DFT results

[r²SCAN] Sr5Nb4O15 (P-3c1): average volume per atom = 13.3 Å^3/atom [measured: volume = 13.30 Å³/atom (293 K, diffraction)]
[HSE] HfW3Cl10 (R-3): calculated smallest direct gap = 4.24 eV
[r²SCAN] SrLaAl2O5F (Cmcm): ρ = 5.72 g/cm^3, E_compound − E_competing phases = 75 meV atom⁻¹, atomisation energy per atom = 6.34 eV/atom
[r2SCAN+rVV10] Ba3ScRuSbO4 (P4/nmm): magnetic moment per atom = 0.00 μ_B/atom
[r²SCAN] HgZn3Se2S2 (C2): E_f = -0.73 eV/atom
[the study of adsorption in HSE06 (starting from r2SCAN+rVV10's structures)] Ag2HgSnTe2Se2 (C2), (100) surface: HSE06 ΔE_ads(S) = 1.13 eV
[r2SCAN+rVV10] Sn9O14 (P2/c): E_f = -1.75 eV/atom
[r²SCAN] FeCoB (Ima2), (121) facet: surface energy per unit area = 2.61 J/m²
[r²SCAN] MgAu2InSn2 (P-4m2): average volume per atom = 23.2 Å^3/atom
[HSE] γ-calcium orthosilicate (Pnma): calculated smallest direct gap = 6.06 eV, ρ = 2.97 g/cm^3, E_compound − E_competing phases = -35 meV atom⁻¹ [measured: density = 2.97 g/cm³ (γ (shannonite))]
[r2SCAN+rVV10] La3Bi2Ni2O4 (I4/mmm): magnetic moment per atom = 0.00 μ_B/atom
[r²SCAN] Ca8Gd15AuO32 (C2/m): E_f = -3.33 eV/atom